- CuInSSe [P3m1, #156], (11-20) slab, 4.0 Å thick: DFT-PBE electron affinity 3.97 eV
- Al2NP [R3m, #160], (11-20) slab, 7.0 Å thick: DFT-HSE06 electron affinity 3.60 eV
- BN, Si substitutional on N (Si(N)) in a sheet, on 1 of 16 sublattice sites: DFT-PBEsol (remark: doubtful) electron affinity 4.59 eV
- GeSi2N4 [P21/m], (010) surface, 7.4 Å film: DFT-PBE electron affinity 4.72 eV
- iron nickel boride (FeNiB2) [P2_1/m, #11], (010) slab, 7.5 Å thick: DFT-PBE (remark: doubtful) electron affinity 5.26 eV
- Mg3P2 [P-3m1], (11-20) surface, 8.3 Å film: PBEsol+D3 electron affinity 3.26 eV
- strontium calcium oxide (Sr3Ca2O5) [C2/m, #12], (010) slab, 5.2 Å thick: DFT (LDA) electron affinity 2.06 eV
- tetradymite-type Sb2SeTe2, 2D sheet, 3-layer: DFT-HSE06 electron affinity 4.32 eV
- zinc-blende CuCl [F-43m, #216], (110) slab, 5.8 Å thick: DFT-PBE (remark: doubtful: the cells may differ in a second way, such as a distortion that only some of them made, so their differences needn't come from the stated change) electron affinity 3.83 eV
- CsLiTeO4 [I-4, #82], (100) slab, 15.1 Å thick: HSE06@PBE electron affinity 3.71 eV
- 2H-MoTe2 [P6_3/mmc, #194], 2D sheet, 2-layer: DFT (LDA) electron affinity 4.05 eV [experiment: MoTe2 (P63/mmc): electron affinity 4.14 eV (film, 5.6 nm, UPS valence edge combined with the Tauc gap)]
- scandium indium nitride (ScInN2) [C2/m, #12], (010) slab, 6.5 Å thick: DFT-r2SCAN electron affinity 3.89 eV
- wurtzite InSb, (11-20) slab, 6.9 Å thick: DFT-HSE06 electron affinity 4.04 eV [experiment: InSb (F-43m): electron affinity 4.6 eV]
- ilmenite-type ZnTiO3, (0001) slab, 4.6 Å thick: DFT-PBEsol electron affinity 3.21 eV
- InGaPAs [R3m, #160], (11-20) slab, 6.2 Å thick: revPBE+D3(BJ) electron affinity 4.46 eV
- lanthanum lutetium oxide (LaLuO3), (11-20)-cut slab, thickness: approx. 8 Å, indexing: ordered cell: vdW-DF-cx electron affinity 1.72 eV
- GeSe, neutral Se vacancy (V(Se)) in a sheet, calculated in a cell of 36 atoms: DFT-PBEsol electron affinity 3.77 eV
- matlockite-type BaFI [P4/nmm, #129], (100) slab, 11.5 Å thick: HSE06@PBE electron affinity 1.25 eV
- HfGeO4 [Cmmm, #65], (100) slab, 9.9 Å thick: PW91 electron affinity 7.20 eV
- zinc-blende SiGe [F-43m, #216], (110) slab, 5.9-Å-thick slab passivated with hydrogen: DFT (LDA) electron affinity 3.17 eV
- lead zinc oxide (PbZnO2) [P4mm, #99], 2D sheet, 1 layer thick: DFT-r2SCAN (remark: doubtful) electron affinity 2.14 eV
- Si2GeSn [R3m, #160], (11-20) slab, 4.1-Å-thick slab passivated with hydrogen: DFT-PBEsol electron affinity 3.06 eV
- monoclinic InSe, 2D sheet, 2-layer: PBE+D3(BJ) electron affinity 4.00 eV [experiment: InSe (layered, R3m): electron affinity 4.45 eV (few layers)]
- Li2AgSb [Cmcm], (100) surface, 12.1 Å film: revPBE+D3(BJ) electron affinity 2.80 eV
- w-AlN, (10-10) slab, 16.1 Å thick: HSE06@PBE electron affinity 2.47 eV [experiment: AlN (P63mc): electron affinity 1.9 eV]
- rhodium tantalum oxide (RhTaO4) [I4_1md, #109], (110) slab, 4.7 Å thick: BLYP electron affinity 6.08 eV
- BaTe, (110) film, about 10 Å thick, with Pb for the outermost Ba: DFT (LDA) electron affinity 4.80 eV
- aluminum gallium nitride (AlGa2N3) [Imm2, #44], (100) slab, 4.7 Å thick: DFT-PBEsol electron affinity 4.11 eV
- yttrium lutetium oxide (YLuO3) [P-3m1, #164], (11-20) slab, 3.6 Å thick: DFT-PBE electron affinity 1.99 eV
- Si3CGe2 [P3m1, #156], (11-20) slab, 3.6 Å thick: DFT-PBE electron affinity 4.34 eV
- In2SeS [P-3m1, #164], 2D sheet, 1 layer thick: HSE06@PBE (remark: doubtful) electron affinity 4.31 eV
- gallium aluminum arsenide (Ga2AlAs3) [Imm2, #44], (010) slab, 18.1 Å thick: PBE+D3 electron affinity 4.16 eV